Calculated properties

As measured, LaSn3 (Pm-3m) has a Young's modulus of 64 GPa (nanoindentation), a C11 of 70.5 GPa (295 K, inelastic neutron scattering), a C12 of 42 GPa (295 K, inelastic neutron scattering) and a C44 of 33.5 GPa (295 K, inelastic neutron scattering). According to PBE+D3, L12 lanthanum tristannide has a modulus of rigidity (Hill average) of 31.08 GPa, a Hill-averaged Young's modulus of 79.24 GPa, an elastic stiffness coefficient c11 of 88.19 GPa, an elastic stiffness coefficient c12 of 43.86 GPa, an elastic stiffness coefficient c44 of 38.98 GPa and a ν_VRH of 0.275.

At the PET-OMat-S (machine-learned potential) level, Al2TaSbO8 [No. 8] shows a modulus of rigidity (Hill average) of 77.37 GPa, a Hill-averaged Young's modulus of 202.0 GPa, a ν_VRH of 0.306, an aggregate compressional wave velocity VP of 7.069 km/s, a polycrystalline shear wave velocity of 3.740 km/s and a θD from elastic constants of 541.8 K.

At the PBEsol level, W2MoSi6 [No. 21] (remark: doubtful) shows a modulus of rigidity (Hill average) of 159.3 GPa, a Hill-averaged Young's modulus of 388.4 GPa, a ν_VRH of 0.219, an aggregate compressional wave velocity VP of 7.101 km/s, a polycrystalline shear wave velocity of 4.259 km/s and a θD from elastic constants of 592.4 K.

According to GFN1-xTB (tight binding), Ga4PN3 [No. 215] has a modulus of rigidity (Hill average) of 44.58 GPa, a Hill-averaged Young's modulus of 113.9 GPa, an elastic stiffness coefficient c11 of 127.5 GPa, an elastic stiffness coefficient c12 of 63.85 GPa, an elastic stiffness coefficient c44 of 55.89 GPa and a ν_VRH of 0.277.